{"compound": "Hf3TiO8", "space_group": "P-43m", "method": "DFT (PBEsol)", "calculated bandgap [eV]": 3.45}
{"compound": "trigonal SnSi₅ (tin silicide)", "space_group": "#156", "system": "+3% (0001) biaxial strain", "method": "optB88-vdW", "remark": "doubtful: the gap is so narrow that the bands may be crossed or inverted", "calculated bandgap [eV]": 0.06}
{"compound": "triclinic CsVSSe₂", "space_group": "#2", "method": "HSE06 hybrid DFT", "calculated bandgap [eV]": 0.92}
{"compound": "monoclinic TaGaSeCl₄", "space_group": "#5", "method": "M05-2X", "calculated bandgap [eV]": 4.81}
{"compound": "cubic intermetallic MnGa₄", "space_group": "#229", "system": "biaxially strained by +2% in the (001) plane, cell otherwise fixed", "experiment": "unstrained MnGa4 (Im-3m): band gap = 0 eV (a metal, no gap)", "method": "HISS", "calculated bandgap [eV]": 0.00}
{"compound": "Tl2HfZrS4Cl2", "space_group": "Pm", "method": "HISS", "calculated bandgap [eV]": 2.39}
{"compound": "tetragonal intermetallic SrMg₂PtGa", "space_group": "#107", "method": "MS2", "calculated bandgap [eV]": 0.00}
{"compound": "orthorhombic intermetallic Ca₂Ag₃", "space_group": "#71", "method": "HSE12s", "calculated bandgap [eV]": 0.00}